According to rev-vdW-DF2, CuSn3O4 (P4mm) has a volume of 16.7 Å³/atom.
At the SevenNet-l3i5 (machine-learned potential) level, RhAuCu2Zn4 (Pmmm) shows a shear modulus (Hill average) of 27.92 GPa and a Young's modulus (Hill average) of 78.17 GPa.
According to PBE, LiPbN (P4_2/mmc) (at 6 GPa) has a lowest optical phonon at the zone centre (negative if imaginary) of -78.21 cm⁻¹.
At the SevenNet-l3i5+D3(BJ) (machine-learned potential) level, beta-tin(IV) nitride (+1.5% uniaxial strain along [0001]) shows a volume of 17.1 Å³/atom.
According to PBE+D3(BJ), ordered MoSe0.5Te1.5 (P3m1) (+1.5% biaxial strain in the (0001) plane) has a volume of 23.5 Å³/atom.
According to r²SCAN, AgAl2NbCo8 (P3m1) has a net moment of 1.00 μB/atom.
According to CHGNet 0.3.0 (machine-learned potential), ordered Ba0.5Ca0.5NbO3 (P4/mmm) has a lowest optical phonon at the zone centre (negative if imaginary) of -101.7 cm⁻¹.
At the PBE level, LuSbPNF2 (Pm) (+2.4% biaxial strain in the (010) plane, other dimensions held) shows an energy relative to the unstrained cell of 8.282 meV/atom and a mean in-plane stress, positive in tension of 3.111 GPa.
According to PET-OMAD-S (machine-learned potential), ordered Hf0.5Zr0.25Ti0.25O2 (Pmm2) (+3% uniaxial strain along [100]) has a volume of 13.4 Å³/atom.
According to SevenNet-l3i5 (machine-learned potential), HfSnGe2O8 (Cmm2) has a shear modulus (Hill average) of 103.2 GPa, a Young's modulus (Hill average) of 263.1 GPa, a Poisson's ratio (Hill average) of 0.275, a longitudinal speed of sound in a polycrystal of 6.871 km/s, a transverse speed of sound in a polycrystal of 3.826 km/s and an elastic Debye temperature of 566.9 K.
When BiTe (P-3m1) is measured, the highest zone-centre phonon is 128 cm⁻¹ (film, Raman at room temperature). According to MACE-MPA-0 (machine-learned potential), bismuth monotelluride (Fm-3m) (remark: without LO-TO splitting) has a top optical phonon of 59 cm-1.
According to r²SCAN, Ti3WSi8 (Amm2) has an energy of formation of -0.38 eV/atom.